{"compound": "orthorhombic intermetallic HfRu2In", "space_group": "Immm, #71", "method": "optB88-vdW", "theoretical band gap [eV]": 0.00}
{"compound": "orthorhombic titanium platinum boride (Ti3PtB4)", "space_group": "Pmmm, #47", "method": "PBEsol", "theoretical band gap [eV]": 0.00}
{"compound": "cubic intermetallic Co3Rh", "space_group": "Pm-3m, #221", "method": "PBEsol", "theoretical band gap [eV]": 0.00}
{"compound": "Ga3PSb2", "space_group": "P3m1", "method": "PBEsol", "theoretical band gap [eV]": 0.00}
{"compound": "FeSi-type GeRu", "system": "+1% strain applied along the [110] axis", "method": "B3PW91", "remark": "doubtful", "theoretical band gap [eV]": 0.97, "experimental value": "unstrained GeRu (B20 cubic, P213): band gap 0.15 eV (ceramic, electrical resistivity)"}
{"compound": "trigonal hafnium zirconium niobium telluride (HfZrNbTe6)", "space_group": "P3m1, #156", "method": "HSE06", "theoretical band gap [eV]": 0.00}
{"compound": "monoclinic zinc metavanadate", "space_group": "C2, #5", "system": "+1.5% equibiaxial strain in (100)", "method": "B3LYP", "theoretical band gap [eV]": 4.36, "experimental value": "unstrained ZnV2O6 (C2/m): band gap 2.09 eV (powder, diffuse reflectance)"}
{"compound": "tetragonal intermetallic CaPdGa6", "space_group": "P4/mmm, #123", "method": "HSE06", "theoretical band gap [eV]": 0.00}
{"compound": "trigonal lithium indium telluride", "space_group": "P-3m1, #164", "system": "+0.75% strain applied along the [11-20] axis", "method": "HSE06", "theoretical band gap [eV]": 0.75, "experimental value": "unstrained LiInTe2 (chalcopyrite, I-42d): band gap 1.46 eV"}
{"compound": "rhombohedral ordered Sc0.25In0.5Al0.25N", "space_group": "R3m, #160", "method": "DD-RSH-CAM", "theoretical band gap [eV]": 2.87}
{"compound": "orthorhombic intermetallic Rh4Ni", "space_group": "Immm, #71", "method": "HSE06", "theoretical band gap [eV]": 0.00}
{"compound": "monoclinic scandium carbide (Sc3C2)", "space_group": "C2/m, #12", "method": "HSE06", "theoretical band gap [eV]": 0.00}